compound; symmetry; case; functional; remark; result; measured
lanthanum bismuth aluminum oxide La2BiAlO6; I4/m; -; SCAN+rVV10; -; median energy of the optical transitions 7.349 eV; -
intermetallic Sr2MgHg3; Cm; -; LDA; -; volume 25.3 Å³ per atom; -
copper manganese sulfide CuMnS2; P6_3/mmc; -; vdW-DF; -; "density of states within about 0.2 eV of the Fermi level 0.353 states/eV per atom; spin polarisation near the Fermi level -61.60 %; largest spin moment on one atom 1.936 μB"; -
Ru8GaGe2; Immm; -; PET-OMat-S (machine-learned potential); without LO-TO splitting; highest zone-center phonon frequency 255 cm⁻¹; -
Zn2AgCu3Si2Te8; C2; -; HSE; -; "lattice constant a 8.530 Å; lattice constant b 12.15 Å; lattice constant c 8.534 Å; density 5.654 g/cm³; mean distance to the nearest neighbour 2.578 Å; β of the conventional cell 90.01 °"; -
BaCr2O5; Pmmn; +3% uniaxial strain along [001]; GGA-PBEsol; -; "energy relative to the unstrained cell 1.485 meV/atom; uniaxial stress, positive in tension 1.192 GPa"; -
intermetallic CoNi2Cu3Al6; Pm; +4.5% biaxial strain in the (001) plane; r²SCAN; -; "density of states within about 0.4 eV of the Fermi level 0.277 states/eV per atom; spin polarisation near the Fermi level -14.66 %; largest spin moment on one atom 1.027 μB"; -
intermetallic Mg3Pd4Cd2; P-3m1; -; r²SCAN; -; "density of states within about 0.2 eV of the Fermi level 0.330 states/eV per atom; elastic constant C11 167.6 GPa; elastic constant C12 83.59 GPa; elastic constant C13 62.16 GPa; elastic constant C33 162.1 GPa; elastic constant C44 18.33 GPa"; -
intermetallic LiZrRhSn; F-43m; -; r²SCAN; doubtful; hole mass (harmonic mean over directions) 0.906 m_e; -
In5N2P2Sb; I-4m2; -; GGA-PBEsol; -; formation energy 0.08 eV per atom; -
intermetallic MnIr2Zn; Fm-3m; -; GGA-PBEsol; not the ground state; "density of states within about 0.2 eV of the Fermi level 0.672 states/eV per atom; mean Fermi velocity 2.780 10⁵ m/s; spin polarisation near the Fermi level 88.76 %; shear modulus (Hill average) 89.01 GPa; Young's modulus (Hill average) 239.8 GPa; elastic constant C11 304.6 GPa"; -
magnesium zirconium fluoride MgZrF6; P4/mmm; +2.4% biaxial strain in the (001) plane; PBE0; -; "theoretical smallest direct gap 3.036 eV; energy relative to the unstrained cell 14.02 meV/atom; mean in-plane stress, positive in tension 5.240 GPa"; -
TiMnCo6; P4/mmm; -; r²SCAN; doubtful; "density of states within about 0.2 eV of the Fermi level 0.707 states/eV per atom; spin polarisation near the Fermi level -57.04 %; largest spin moment on one atom 3.322 μB"; -
intermetallic Pd5Ni7; Cmmm; -; EAM (force field); -; volume 12.8 Å³ per atom; -
intermetallic TiCoIrAl; P4_222; -; GGA-PBEsol; -; net magnetic moment 0.23 μB per atom; -
intermetallic Al3NiRu; P3m1; -; PET-OMat-S (machine-learned potential); -; volume 14.8 Å³ per atom; -
FeAuClBr3; P1; -; GGA-PBEsol; doubtful; mean electron effective mass 6.66 electron masses; -
UCr2; Fd-3m; -; HSE; -; theoretical band gap 0.00 eV; -
Zn5CdSiO8; Immm; -; r2SCAN+D3(BJ); doubtful: it includes the strain energy of another functional's geometry; formation energy -1.78 eV per atom; -
intermetallic Pt2In3; P-3m1; -; r²SCAN; -; formation energy -0.59 eV per atom; -
indium palladium telluride InPd6Te; P4/mmm; +2% uniaxial strain along [110]; optB88-vdW; -; theoretical band gap 0.00 eV; -
Ga8Se5S3; P3m1; +1% biaxial strain in the (0001) plane; PBEsol+D3(BJ); -; theoretical band gap 0.82 eV; -
Ti3C2Si; P63/mmc; at 6 GPa; HSE; -; volume 11.5 Å³ per atom; Ti3C2Si (P63/mmc) at ambient pressure: volume 12.06 Å³/atom (diffraction)
2H-NbSe2; P63/mmc; +2% uniaxial strain along [11-20], other dimensions held; LDA; -; "density of states within about 0.2 eV of the Fermi level 0.945 states/eV per atom; energy relative to the unstrained cell 3.579 meV/atom; uniaxial stress, positive in tension 2.772 GPa"; -
TiAl3-type InPd3; -; -; PBEsol+DMFT; -; "largest lasting moment of a d shell in the paramagnet 0.014 μB; largest instantaneous moment of a d shell 0.684 μB; mass enhancement of the quasiparticles 1.041"; -
Ba2NaO6At; Fm-3m; -3.6% uniaxial strain along [001], other dimensions held; r²SCAN; -; theoretical smallest direct gap 1.688 eV; -
lanthanum palladium arsenide LaPd6As; P4/mmm; -; GGA-PBEsol; -; formation energy -0.47 eV per atom; -
intermetallic CrPt5; Pm; -; GGA-PBEsol; -; formation energy -0.08 eV per atom; -
titanium ruthenium bismuth oxide TiRuBi2O8; Amm2; -; v2-sregTM; -; density of states within about 0.4 eV of the Fermi level 0.390 states/eV per atom; -
intermetallic LaNiCoSn2; P4/nmm; -; r2SCAN+SOC; -; net magnetic moment 0.20 μB per atom; -
A15 Nb3Si; Pm-3n; +2.4% uniaxial strain along [001], other dimensions held; AM05; -; density of states within about 0.2 eV of the Fermi level 1.270 states/eV per atom; -
intermetallic TaPt6Sn; P4/mmm; -; WC; -; density of states within about 0.2 eV of the Fermi level 0.543 states/eV per atom; -